Computed values

| Crystal | Symmetry | Case | Method | Remark | Result | measured |
|---|---|---|---|---|---|---|
| Pb2Cd2S3Se | R3m | - | r2SCAN+rVV10 | doubtful: it includes the strain energy of another functional's geometry | E_f -0.7 eV per atom | - |
| HfZrTiN | Cm | 1 + 1 superlattice | SevenNet-0 (machine-learned potential) | - | θD from the mean sound velocity 271.2 K | - |
| AgAlS2 | P3m1 | - | PET-OMat-S (machine-learned potential) | - | mean atomic volume 19 Å³ per atom | volume = 18.14 Å³/atom (diffraction) |
| ZnRuPt3 | P2/c | 2 + 2 superlattice | SevenNet-0 (machine-learned potential) | - | E_f -0.1 eV per atom | - |
| TiPt2S6 | R-3 | - | r2SCAN+D3(BJ) | doubtful | hole effective mass mh* harmonically averaged over directions 1.220 m0 | - |
| ordered Sn0.5Ge0.5Se2 | P2221 | 4 + 4 superlattice | PBEsol | - | energy at which optical absorption first reaches 10 per micrometre 1.798 eV; reflectance at 589 nm 37.29 %; n at 589 nm 3.650; extinction coefficient k at 589 nm 1.287; n at 193 nm 1.738; extinction coefficient k at 193 nm 2.133 | - |
| ScGaNb2O8 | P2 | 1 + 1 superlattice | r2SCANh | - | calculated band gap 4.5 eV | - |
| Cu3Ag3Al2 | Pmm2 | 1 + 1 superlattice | SevenNet-l3i5 (machine-learned potential) | - | bulk modulus 111 GPa | - |